Calculated properties

rutile germanium dioxide(0 0 1) slab in P4₂/mnm, film 7.3 angstroms in thickness
functional: SCAN
valence band maximum below the vacuum level: 7.5 eV

ordered Ta₀.₅Nb₀.₅Ga₃ in C2/m
functional: PBE
shortest nearest-neighbor distance: 2.705 Å

LuYO₂F₂ in R3m, Se_F center (next to 3 F, 1 Lu, 3 O and 3 Y), 1 in every 8 substituted
functional: PBE
calculated largest gap near EF: 4.362 eV
calculated energy of the lowest unoccupied state relative to the highest occupied state: 0.000 eV

SC16 aluminum arsenide(0 0 1) slab, film 10.4 angstroms in thickness
functional: PBEsol
specific surface energy: 0.6 J m⁻²

tantalum carbide, (11-20) film, thickness of about 8 Å, with substitution of the outermost Ta by V
functional: PBEsol
average nearest-neighbor distance: 2.078 Å
vertical distance between the top and bottom atoms: 5.494 Å
first-neighbor distance from a substitutional site to the film's host atoms: 1.922 Å

ordered Hf₀.₅Ti₀.₅GeSi(1 0 0) slab in C2, film 6.6 angstroms in thickness
functional: PBE
D(E) averaged from about 0.2 eV below to about 0.2 eV above EF: 0.609 states/eV per atom

PtNi₂ in P3̄m1, neutral V_Ni center, 27 atoms per supercell
functional: PBE
mean outward relaxation of the nearest neighbours around the defect: -0.020 Å
maximum host-atom displacement Δr_max: 0.049 Å

tetragonal Ba122(1 0 0) slab, film 7.8 angstroms in thickness
functional: PBEsol
remark: doubtful
average nearest-neighbor distance: 2.458 Å
film thickness t from the outermost nuclear positions: 5.553 Å
shortest nearest-neighbor distance: 2.222 Å

alpha-cristobalite silica
functional: RPBE
atomic volume: 14 Å3/atom
experimental value: volume 14.36 Å³/atom (301 K, diffraction)

alpha-trititanium pentoxide(0 0 1) slab, film 5.0 angstroms in thickness
functional: r2SCAN
calculated smallest valence-to-conduction band gap at the same k-point: 1.273 eV
experimental value: bulk Ti3O5 (C2/m): band gap 0.14 eV

Nb in Im-3m, (001) surface, 16.5 Å film
functional: revPBE
remark: doubtful: it includes the strain energy of another functional's geometry
specific surface energy: 2.2 J m⁻²
experimental value: Nb (Im-3m): mean surface energy 2.1 J/m² (high temperature, printed temperature unit doubtful)

BiSb₃Te₆, neutral Sb_Te center (site 4 of 6) in a sheet, 20 atoms per supercell
functional: PBEsol
work function: 4.9 eV

cuprite-type silver oxide(1 1 1) slab, film 11.1 angstroms in thickness
functional: PBE
specific surface energy: 0.5 J m⁻²

antimony sulfoiodide in Pnma, Te_I center, 1 in every 8 substituted
functional: PBE+D3(BJ)
total spin moment per cell: 0.998 μ_B
largest single-site spin moment (m_max): 0.337 μ_B

ZnSiH₆ in Imma, O_H center (next to 1 Si), 1 in every 24 substituted
functional: PBE
a-axis lattice constant: 6.338 Å
cell parameter along the b axis: 6.403 Å
lattice parameter c: 9.402 Å
mean dopant–nearest-neighbour distance: 1.631 Å
relative change in volume per atom: -0.115 %

PtSTe, sheet
functional: PBEsol
remark: doubtful
EA: 3.8 eV

LiAgCl₂ in P4/mmm
functional: MACE-MPA-0+D3(BJ) (machine-learned potential)
atomic volume: 20 Å3/atom

FeCo2 in P-3m1, (0001) surface, 6.2 Å film
functional: PBE
average nearest-neighbor distance: 2.487 Å
film thickness t from the outermost nuclear positions: 4.040 Å
shortest nearest-neighbor distance: 2.487 Å

vanadium disulfide(1 0 0) slab in P4₂/mnm, film 8.5 angstroms in thickness
functional: PBE
work function: 5.7 eV

Fe2Pt3Ni3 in Pmm2, neutral Fe vacancy (site 2 of 2), 32-atom cell, from the pure elements
functional: PBEsol
formation energy: 1.5 eV

titanium orthosilicate in Cmmm
functional: SevenNet-0+D3(BJ) (machine-learned potential)
ΔHf: -2.9 eV per atom

ordered Ta₀.₅Nb₀.₅C in R3̄m, neutral Cᵢ center, 28 atoms per supercell
functional: PBEsol
maximum host-atom displacement Δr_max: 0.352 Å

ordered In₀.₅Ga₀.₅As(0 1 0) slab in Cm, film 6.3 angstroms in thickness
functional: PBE
valence band maximum below the vacuum level: 5.0 eV

NaAlGe(1 0 0) slab in P4/nmm, film 4.2 angstroms in thickness
functional: PBE
valence band maximum below the vacuum level: 3.1 eV